Q: What does DFT (r2SCAN) give for cubic Y$_{3}$Sc$_{2}$Ga$_{3}$O$_{12}$ in Ia$\bar{3}$d?
A: The volume per atom is 12.2 Å^3/atom.

Q: What does r2SCAN+rVV10 give for orthorhombic SrInBi in Pnma?
A: The volume per atom is 34.7 Å^3/atom.

Q: What does DFT (r2SCAN) give for soluble anhydrite (CaSO$_{4}$) in P6$_{2}$22?
A: The volume per atom is 14.7 Å^3/atom.
In experiments on it, the volume is 14.73 Å³/atom (diffraction).

Task: estimate the DFT (r2SCAN) result for VAl2 in I41/amd.
Answer: volume per atom 14.4 Å^3/atom

Task: estimate the DFT (r2SCAN) result for orthorhombic Pd$_{5}$Al$_{3}$ in Pbam.
Answer: volume per atom 14.3 Å^3/atom

Task: estimate the DFT (r2SCAN) result for Sr3CaO4 in Pm-3m.
Answer: volume per atom 16.4 Å^3/atom

Q: What does r2SCAN+rVV10 give for rhombohedral BiSbSeBr in R$\bar{3}$m?
A: The volume per atom is 31.9 Å^3/atom.

Q: What does hybrid DFT (HSE06) give for IrSb2 in P21/c?
A: The volume per atom is 21.9 Å^3/atom.